compound & symmetry & system & functional & remark & total magnetic moment per atom [μ_B/atom] & lab value \\
\hline
yttrium iron oxide (YFeO$_{3}$) & R3c, No. 161 & - & revPBE & - & 0.0 & - \\
zinc indium iron oxide (Zn$_{3}$InFeO$_{6}$) & Cm, No. 8 & - & PBE+U & - & 0.0 & - \\
ScBi2FeO6 & R3 & - & r2SCAN & - & 0.5 & - \\
rhenium silver chloride (ReAg$_{2}$Cl$_{6}$) & R-3, No. 148 & -2.4% (0001) biaxial strain, out-of-plane dimension fixed & rev-vdW-DF2 & - & 0.3 & - \\
MnGe$_{3}$S$_{2}$Se$_{2}$ & Imm2, No. 44 & +3% (001) biaxial strain, out-of-plane dimension fixed & LDA & - & 0.6 & - \\
Ti$_{2}$Cl$_{3}$I$_{3}$ & Pm, No. 6 & uniaxial strain ∥ [010]: +0.75% & PBE+D3(BJ) & - & 0.0 & - \\
MnTiCl6 & - & sheet, +2.4% biaxial strain in its plane & r2SCAN & - & 0.6 & - \\
NiO$_{8}$ICl & R3, No. 146 & - & r2SCAN+rVV10 & - & 0.2 & - \\
europium cobalt arsenide (EuCo$_{2}$As$_{2}$) & I4/mmm, No. 139 & - & PW91 & - & 1.7 & saturation moment per atom = 1.406 μB (ThCr2Si2-type tetragonal, 2 K, high-field magnetisation) \\
LiMn3O4 & C2/m & - & PBE+U & - & 0.6 & - \\
rubidium indium iron oxide (Rb$_{2}$InFeO$_{4}$) & P2$_{1}$/m, No. 11 & - & r2SCAN & - & 0.0 & - \\
Co2NiCu & R3m & +1.6% biaxial strain in the (10-10) plane & AM05 & - & 0.9 & - \\
CoMgGeO$_{4}$ & Imma, No. 74 & under biaxial strain of +1% in the (010) plane & r2SCAN & - & 0.0 & - \\
manganese gallium selenide (MnGa$_{2}$Se$_{4}$) & I-42m, No. 121 & -2.4% (001) biaxial strain, out-of-plane dimension fixed & PBE & - & 0.0 & - \\
NaLaFeTaO6 & F-43m & - & vdW-DF-C09 & - & 0.4 & - \\
2H-CoBaO$_{3}$ & - & - & WC & - & 0.2 & - \\
yttrium nickel titanium oxide (Y$_{2}$NiTiO$_{6}$) & P4/mmm, No. 123 & - & PBE & not the ground state & 0.1 & - \\
strontium copper tungsten oxide (Sr$_{2}$CuWO$_{6}$) & I4/m, No. 87 & - & LDA & - & 0.1 & - \\
manganese tin tantalum oxide (MnSnTa$_{2}$O$_{8}$) & C2/m, No. 12 & spins antiparallel between neighbouring (110) planes & HSE06 & - & 0.0 & - \\
Gd2Au2GaBi & P-6m2 & - & PBE & - & 2.4 & - \\
manganese zinc sulfide (Mn$_{2}$ZnS$_{3}$) & Immm, No. 71 & uniaxial strain ∥ [001]: +4.5% & SCAN & not the ground state & 1.7 & - \\
Mn-Ag compound MnAg$_{3}$ & Cmmm, No. 65 & - & PBEsol & not the ground state & 1.0 & - \\
Fe-Co-Pt-Ni compound FeCo$_{3}$PtNi$_{3}$ & P4mm, No. 99 & uniaxial strain ∥ [001]: +2% & r2SCAN & - & 1.4 & - \\
CoAl & R-3m & - & PBEsol & - & 0.3 & - \\
Sr2HfMnO6 & P4/mmm & at 10 GPa & PBEsol & not the ground state & 0.3 & - \\
Fe-Co-Pd compound FeCoPd & Imm2, No. 44 & - & PBEsol & - & 1.6 & - \\
lithium manganese fluoride (Li$_{2}$MnF$_{5}$) & C2/c, No. 15 & - & PBEsol & not the ground state & 0.5 & - \\
Co & Fm-3m & - & PBEsol & - & 1.6 & saturation moment per atom = 1.7 μB (fcc, approximate value) \\
strontium thallium nickel fluoride (SrTlNiF$_{6}$) & P-31c, No. 163 & - & r2SCAN & - & 0.0 & - \\
MnNBr & P-6m2, No. 187 & - & rVV10 & not the ground state & 1.3 & - \\
lithium cobalt fluoride (LiCoF$_{4}$) & P2$_{1}$/c, No. 14 & uniaxial strain ∥ [100]: -1% & PBE & not the ground state & 0.7 & - \\
CrLiPBr & P3m1, No. 156 & under biaxial strain of +4.5% in the (0001) plane & PBEsol & - & 0.8 & - \\